Q: What does TPSSh give for SrBi2TiO6 [R3] (at 12 GPa)?
A: The calculated E_g is 3.60 eV.

Task: estimate the DSH result for C5H14ClN3 [P21/c] (at 6 GPa).
Answer: calculated direct band gap 7.778 eV

Experiment gives Al2TiO5 (Cmcm) a formation enthalpy of -629.9 kcal/mol (298 K).
Task: estimate the DFT-PBEsol result for tialite (Al2TiO5).
Answer: formation energy per atom -3.09 eV/atom

Q: What does DFT-PBEsol give for NbRh2 [I4/mmm]?
A: The average volume per atom is 14.8 Å3/atom.

Task: estimate the DFT-PBEsol result for Co2WSi2 [I4/mmm].
Answer: lattice parameter a 3.518 angstrom, cell length c 9.831 angstrom, mass density 9.768 g cm⁻³ and nearest-neighbor distance averaged over all atoms 2.303 angstrom

Q: What does HSE12 give for WMn2Zn [P4/mmm]?
A: The calculated E_g is 0.00 eV.

Task: estimate the MACE-MPA-0 (machine-learned potential) result for SrTlAlSe4 [P4/nbm].
Answer: Hill shear modulus 14.24 GPa, VRH-averaged elastic modulus E 36.57 GPa, elastic constant C11 43.41 GPa, elastic constant C12 21.01 GPa, elastic constant C13 14.08 GPa and elastic constant C33 72.41 GPa

Task: estimate the DFT-r2SCAN result for La5Ga4 [C2/m].
Answer: D(E) averaged from about 0.2 eV below to about 0.2 eV above E_F 0.771 states/eV per atom

Task: estimate the rev-vdW-DF2 result for AuSi6F5 [Cmcm].
Answer: calculated E_g 0.00 eV

Task: estimate the DFT-r2SCAN result for La2Hf2SiO9 [C2/m] (in the unit cell of La2Ti2SiO9).
Answer: nearest-neighbor distance averaged over all atoms 1.894 angstrom and mean Hf-site bond distance (CN = 6) 2.027 angstrom

Task: estimate the DFT-HSE06 result for L1₂-ordered Pt3Ag.
Answer: mean Fermi speed 6.728 10⁵ m/s

Q: What does DFT-r2SCAN give for V2Pt3 [Cmcm] (in the unit cell of V2Ni3)?
A: The D(E) averaged from about 0.2 eV below to about 0.2 eV above E_F is 0.674 states/eV per atom, the Hill shear modulus is 230.9 GPa, the VRH-averaged elastic modulus E is 620.4 GPa, the Hill-averaged Poisson ratio is 0.344, the polycrystalline longitudinal sound velocity is 6.985 km s⁻¹ and the speed of sound (shear waves, polycrystal) is 3.410 km s⁻¹.

Experiment gives UCu2Si2 (I4/mmm) an ordered moment of 2 μB (for U, neutron powder diffraction).
Task: estimate the HISS result for UCu2Si2 [I4/mmm].
Answer: D(E) averaged from about 0.4 eV below to about 0.4 eV above E_F 0.205 states/eV per atom, spin polarization near E_F 7.17 % and maximum local spin moment 2.515 μ_B

Q: What does MS1 give for 2H-NbS2 [P63/mmc] (under uniaxial strain of +0.75% in the [1-100] direction)?
A: The D(E) averaged from about 0.2 eV below to about 0.2 eV above E_F is 0.891 states/eV per atom.

Task: estimate the DFT (LDA) result for PdO2F5 [P1] (at 1 GPa).
Answer: D(E) averaged from about 0.2 eV below to about 0.2 eV above E_F 0.617 states/eV per atom

Q: What does MACE-MPA-0 (machine-learned potential) give for Cd3MgS2Se2 [Cmmm] (under uniaxial strain of +0.5% in the [010] direction)?
A: The strain-induced change in total energy is 0.141 meV atom⁻¹ and the uniaxial stress σ (positive in tension) is 0.410 GPa.

Q: What does SOGGA give for MgCu7S5Se3 [P3m1] (+1.5% biaxial strain parallel to (0001))?
A: The average volume per atom is 18.5 Å3/atom.

Q: What does r2SCAN+SOC give for MoPd8 [I4/mmm] (-1.5% biaxial strain parallel to (001)) (remark: doubtful: the average over energy may be far from the value at the Fermi level itself, and can even change the other way)?
A: The D(E) averaged from about 0.2 eV below to about 0.2 eV above E_F is 0.758 states/eV per atom.

Task: estimate the DFT-r2SCAN result for CdSnSTe [Cm] (at 3 GPa).
Answer: average volume per atom 24.9 Å3/atom

Task: estimate the DFT-PBEsol result for CdMg4SeTe4 [Imm2].
Answer: CBM effective mass 0.16 m0

Task: estimate the N12 result for In3GaAs2Sb2 [Amm2] (-2% biaxial strain parallel to (010)).
Answer: strain-induced change in total energy 7.700 meV atom⁻¹ and half-trace of the in-plane stress tensor (compression negative) -2.032 GPa

Task: estimate the r2SCAN+rVV10 result for TiIrCoCu [F-43m] (in the unit cell of TiIrCoAl).
Answer: net magnetic moment μ 0.22 Bohr magnetons per atom

Q: What does PET-OMAD-S (machine-learned potential) give for TiAl2 [Pmmn] (+0.75% biaxial strain in the (001) plane)?
A: The strain-induced change in total energy is 1.097 meV atom⁻¹ and the half-trace of the in-plane stress tensor (compression negative) is 1.432 GPa.

Q: What does vdW-DF2 give for TiTe3 [P4/mmm] (-1% biaxial strain parallel to (110))?
A: The net magnetic moment μ is 0.51 Bohr magnetons per atom.